Simulation summary

Al2ZnSe4 (Imma) by HSE06 hybrid DFT → calculated band gap 0.46 eV; vs experiment: Al2ZnSe4 (I-4): band gap = 3.52 eV (13 K, optical energy gap)
Cu2MoTe5 (P1) by r2SCAN+rVV10 → calculated band gap 0.00 eV